Simulation summary

With SOGGA, we obtain for a neutral aluminum self-interstitial (Al_i) in AlZn4Cu3Y2 (P-4m2, #115) (40-atom simulation cell) a N(E) within ~0.4 eV of EF of 0.511 states/eV per atom. With SCAN+rVV10, we obtain for a (11-20)-oriented Ni2PtSi4 surface (R-3m, #166) (9.2 Å thick film) (remark: doubtful) a N(E) within ~0.2 eV of EF of 0.259 states/eV per atom. Calculations on a (001)-oriented Ni2Pt4Fe3 surface (C2/m, #12) (7.6 Å thick film) with HSE12s yield a calculated band gap Eg of 0.0 eV. With r²SCAN+D3(BJ)-ATM, we obtain for a zirconium substitutional on vanadium (Zr_V) in VNbO5 (Pnma, #62) (1 of 4 replaced) a net spin magnetic moment per cell of 1 μB and a highest spin magnetic moment among all atomic sites of 0.216 μB. With GGA-PBEsol, we obtain for a (110)-oriented AgPdZr surface (I4mm, #107) (7.4 Å thick film) a calculated band gap Eg of 0.0 eV. Calculations on the neutral gallium vacancy (V_Ga) (next to 1 In and 3 Te) in a sheet of Ga3In3STe5 (60-atom simulation cell) with sX-LDA yield a calculated largest Eg near the Fermi energy of 0.637 eV, a net spin magnetic moment per cell of 1 μB and a highest spin magnetic moment among all atomic sites of 0.337 μB. With r²SCAN, we obtain for a (110)-oriented GaIn4Ti5 surface (P4/mmm, #123) (8.3 Å thick film) a work function Φ of 4.1 eV. With r²SCAN, we obtain for the (110) surface of CsSnSb (C2/m) (8.4 Å film) an electron affinity of 3.1 eV. With HSE06, we obtain for a (311)-oriented Cu3Au-type InNi3 surface (5.6 Å thick film) (remark: doubtful: the run may have ended in a false, metastable or unconverged electronic or spin state) a net spin moment of 0.6 Bohr magnetons per atom. Experiment gives undoped Sr2InSbO6 (P21/c) a band gap of 4.2 eV (powder, diffuse reflectance). Calculations on S substituting for O (site 3 of 3) in Sr2InSbO6 (P21/c) (1 in 24) with HSE06 yield a calculated largest Eg near the Fermi energy of 2.982 eV and a calculated HOMO-LUMO gap of 2.982 eV. With LDA, we obtain for the (010) surface of La2RhSn4 (Amm2) (11.5 Å film) a work function Φ of 3.9 eV. Calculations on a (110)-oriented Ni2Co5Fe2Si surface (P4/mmm, #123) (6.9 Å thick film) with BEEF-vdW yield a N(E) within ~0.2 eV of EF of 1.035 states/eV per atom, a spin polarization near the Fermi level of -65.54 % and a highest spin magnetic moment among all atomic sites of 2.870 μB. Calculations on RhTi2Si2 (C2/m, #12) with PET-OMat-S (machine-learned potential) yield a K0 of 162 GPa. Calculations on a (010)-oriented CuFrAs surface (C2/m, #12) (8.3 Å thick film) with GGA-PBEsol yield a surface formation energy of 0.7 J/m². With MACE-MPA-0 (machine-learned potential), we obtain for YZnAl (P-62m) a volume per atom of 20 Å³/atom. Calculations on a gallium substitutional on indium (Ga_In) in In2RuHf6 (P-62m, #189) (1 of 6 replaced) with HSE06 yield a N(E) within ~0.4 eV of EF of 0.754 states/eV per atom.